sphalerite ZnTe by DFT (PBEsol) → volume 28 Å³/atom; vs measured: volume 28.22 Å³/atom (diffraction)
Hf$_3$BPb in Pm$\bar{3}$m, cubic by DFT (PBEsol) → volume 19 Å³/atom
GaNaTe2 in #122 by DFT (PBEsol) → volume 33 Å³/atom
MnP-type PtSi by PET-MAD-S 1.6 (machine-learned potential) → volume 15 Å³/atom; vs measured: volume 14.79 Å³/atom (diffraction)
Cu3Au in Fm-3m by DFT (PBEsol) → volume 13 Å³/atom; vs measured: Cu3Au (Pm-3m): volume 13.08 Å³/atom (diffraction)
wurtzite ZnO by DFT (PBE) → volume 12 Å³/atom; vs measured: volume 11.90 Å³/atom (293 K, diffraction)
CaCu5-type Cu$_5$La by DFT (PBE) → volume 16 Å³/atom
Al$_2$CuAg in P$\bar{6}$m2, hexagonal by vdW-DF-C09 → volume 15 Å³/atom
rock-salt BaSe in Fm-3m by DFT (PBEsol) → volume 35 Å³/atom; vs measured: volume 35.94 Å³/atom (diffraction)
ferroelectric NaNO$_2$, (010)-plane biaxial strain: +1% by DFT (PBEsol) → volume 13 Å³/atom; vs measured: unstrained NaNO2 (Imm2): volume 13.83 Å³/atom (diffraction)
La$_4$PTe$_3$ in Pm$\bar{3}$m, cubic by DFT (LDA) → volume 31 Å³/atom
Mg$_2$HgS$_3$ in P3m1, trigonal by DFT (PBEsol) → volume 23 Å³/atom